In5GaSb3As3 (space group Cm, #8) by AM05 => mean atomic volume 31.0 A^3/atom
titanic chloride (space group P2/c, #13) by PBE+D3(BJ) => mean atomic volume 24.8 A^3/atom [measured: TiCl4 (P21/c): volume = 29.62 Å³/atom (150 K, diffraction)]
KRbHg7 (space group P3m1) by MACE-MPA-0 (machine-learned potential) => mean atomic volume 33.3 A^3/atom
B1 hafnium monocarbide by WC => mean atomic volume 12.3 A^3/atom
ordered Hf0.5Zr0.5 (space group P-6m2, #187) by SevenNet-0 (machine-learned potential) => mean atomic volume 23.0 A^3/atom
Ag6AlIn5O12 (space group P-31m, #162) by MACE-MPA-0 (machine-learned potential) => mean atomic volume 14.7 A^3/atom
LiNbN2 (space group R-3m, #166) by MACE-MPA-0 (machine-learned potential) => mean atomic volume 10.7 A^3/atom
AlScO3 (space group C2/m) by PBEsol => mean atomic volume 11.2 A^3/atom [measured: AlScO3 (Pnma): volume = 9.30 Å³/atom (diffraction)]
B2 CaCd by PBE => mean atomic volume 28.5 A^3/atom
TlAs (space group F-43m, #216) by PBE => mean atomic volume 31.9 A^3/atom
ordered PtGe0.5Si0.5 (space group Pmma, #51) by PET-MAD-S 1.6 (machine-learned potential) => mean atomic volume 15.4 A^3/atom
CdSe (space group Fm-3m) by r²SCAN => mean atomic volume 23.0 A^3/atom [measured: CdSe (P63mc): volume = 28.05 Å³/atom (diffraction)]
ZrO2 (space group Pca21) by PBEsol => mean atomic volume 11.2 A^3/atom [measured: volume = 11.28 Å³/atom (diffraction)]
magnesium metasilicate (space group R32, #155) by rigid-ion Morse (force field) => mean atomic volume 9.1 A^3/atom [measured: MgSiO3 (Pbca): volume = 10.43 Å³/atom (diffraction)]
Al2AsSb (space group R3m) by LDA => mean atomic volume 25.3 A^3/atom
RhCoAl2 (space group P4/mmm, #123) by PBE => mean atomic volume 12.6 A^3/atom
ordered Sc0.5In0.5N (space group P4/mmm, #123) by LDA => mean atomic volume 11.8 A^3/atom
Hf4CN3 (space group Cmmm) by r²SCAN => mean atomic volume 11.8 A^3/atom
ordered In0.5Al0.5P0.5Sb0.5 (space group P3m1, #156) by PBEsol => mean atomic volume 27.6 A^3/atom
Mg3Cd3S3Te2Se (space group P31m, #157) by PBE => mean atomic volume 28.5 A^3/atom
SnPbSi3Ge5 (space group Cm, #8) by LAK => mean atomic volume 25.7 A^3/atom
ordered Cs0.5Rb0.5Au (space group P4/mmm, #123) by PET-MAD-S 1.6 (machine-learned potential) => mean atomic volume 36.4 A^3/atom
HfTaNbC3 (space group I4mm) by PET-OMat-S (machine-learned potential) => mean atomic volume 11.7 A^3/atom
ZnAl3C3 (space group R3m, #160) by PET-OMAD-S (machine-learned potential) => mean atomic volume 11.7 A^3/atom